Q: What does DFT (PBE) give for tetragonal Sr2RuNbO6 (#87)?
A: The atomic volume is 12.8 Å^3/atom.

Task: estimate the DFT (PBE) result for rhombohedral BaAg2Pb (#166) (uniaxial [0001] strain of -2%).
Answer: atomic volume 30.8 Å^3/atom

Task: estimate the PET-OMAD-S+D3(BJ) (machine-learned potential) result for GaAl4Sb5 (I-4).
Answer: atomic volume 28.1 Å^3/atom

Task: estimate the non-SCC DFTB (tight binding) result for β-tridymite SiO2 (P63/mmc) (-1% biaxial strain in the (11-20) plane).
Answer: atomic volume 16.1 Å^3/atom
As measured, unstrained SiO2 (P63/mmc) has a volume of 15.23 Å³/atom (diffraction).

Task: estimate the GFN1-xTB (tight binding) result for orthorhombic ordered AlP0.75As0.25 (#38).
Answer: atomic volume 21.4 Å^3/atom

Q: What does MACE-MPA-0 (machine-learned potential) give for monoclinic TiSiC2 (#8) (external pressure of 3 GPa)?
A: The atomic volume is 11.5 Å^3/atom.

Task: estimate the DFT (PBEsol) result for rhombohedral ordered Cd0.25Zn0.75S0.75Se0.25 (#160).
Answer: atomic volume 21.3 Å^3/atom

Task: estimate the DFT (PBEsol) result for orthorhombic CsGaOSe (#25).
Answer: atomic volume 25.0 Å^3/atom

Q: What does SevenNet-0 (machine-learned potential) give for trigonal Co2PdPtNi2 (#156) (uniaxial [0001] strain of +1.6%)?
A: The atomic volume is 12.8 Å^3/atom.

Task: estimate the PET-MAD-S 1.6 (machine-learned potential) result for Sn3SiGe4 (P3m1) (+1% biaxial strain in the (0001) plane).
Answer: atomic volume 27.6 Å^3/atom

Task: estimate the DFT (PBEsol) result for rhombohedral ordered In0.5Al0.5P0.5Sb0.5 (#160).
Answer: atomic volume 27.0 Å^3/atom

Q: What does optB88-vdW give for tetragonal ordered Mg0.5Zn0.5Se (#123)?
A: The atomic volume is 20.1 Å^3/atom.

Task: estimate the DFT (PBEsol) result for SnPdS2 (Imma).
Answer: atomic volume 20.9 Å^3/atom

Task: estimate the r2SCAN meta-GGA result for BaHfTi2O7 (Imma) (at 16 GPa).
Answer: atomic volume 11.4 Å^3/atom

Q: What does DFT (PBEsol) give for tetragonal Ti2Ru4IrAl3 (#99) (-0.8% biaxial strain parallel to (001))?
A: The atomic volume is 13.5 Å^3/atom.

Q: What does r2SCAN meta-GGA give for tetragonal InNaO (#111)?
A: The atomic volume is 21.4 Å^3/atom.

Q: What does PBE+D3(BJ) give for rhombohedral CdCl2 (#166) (-1% biaxial strain parallel to (0001))?
A: The atomic volume is 24.9 Å^3/atom.
As measured, unstrained CdCl2 (R-3m) has a volume of 24.94 Å³/atom (diffraction).

Task: estimate the DFT (PBEsol) result for rock-salt SrO (Fm-3m) (at 4 GPa).
Answer: atomic volume 16.3 Å^3/atom
Experimentally, SrO (Fm-3m) at ambient pressure has a volume of 17.01 Å³/atom (diffraction).

Q: What does DFT (PBEsol) give for Ti3MoSi4 (Pmmm)?
A: The atomic volume is 14.1 Å^3/atom.

Q: What does vdW-DF-cx give for antifluorite Mg2Si?
A: The atomic volume is 21.8 Å^3/atom.
In experiments on it, the volume is 21.22 Å³/atom (diffraction).

Q: What does WC give for Ba3SnTi2O9 (P4/mmm) (at 4 GPa)?
A: The atomic volume is 12.9 Å^3/atom.

Task: estimate the DFT (PBE) result for tetragonal LuFe4Ga2 (#136).
Answer: atomic volume 14.5 Å^3/atom

Task: estimate the DFT-LDA result for trigonal LaYO3 (#156) (uniaxial [1-100] strain of -1.2%).
Answer: atomic volume 14.3 Å^3/atom

Task: estimate the DFT (PBEsol) result for inverse perovskite LiSrH3 (#221).
Answer: atomic volume 10.6 Å^3/atom

Task: estimate the DFT (PBE) result for Ta3Nb3C4N2 (Pm) (+3% uniaxial strain along [001]).
Answer: atomic volume 12.2 Å^3/atom

Task: estimate the MACE-MPA-0 (machine-learned potential) result for orthorhombic HgInGaSe4 (#39) (external pressure of 0.5 GPa).
Answer: atomic volume 28.4 Å^3/atom

Q: What does DFT (PBEsol) give for wurtzite MgO (P63mc)?
A: The atomic volume is 11.9 Å^3/atom.
As measured, MgO (Fm-3m) has a volume of 9.33 Å³/atom (diffraction).

Q: What does PET-OMAD-S (machine-learned potential) give for 2H-CuAlO2 (external pressure of 8 GPa)?
A: The atomic volume is 9.5 Å^3/atom.
Experimentally, CuAlO2 (P63/mmc) at ambient pressure has a volume of 9.99 Å³/atom (diffraction).

Task: estimate the r2SCAN meta-GGA result for BaCaHf2O6 (P4/mmm).
Answer: atomic volume 14.1 Å^3/atom

Task: estimate the MACE-MPA-0 (machine-learned potential) result for alpha-Ti (#194).
Answer: atomic volume 17.3 Å^3/atom
Experimentally, it has a volume of 17.64 Å³/atom (diffraction).

Q: What does EAM (force field) give for cubic Mo6PtAl (#200)?
A: The atomic volume is 16.2 Å^3/atom.

Task: estimate the DFT (PBEsol) result for BaAg2TiSe4 (I222) (-2% biaxial strain in the (001) plane).
Answer: atomic volume 25.5 Å^3/atom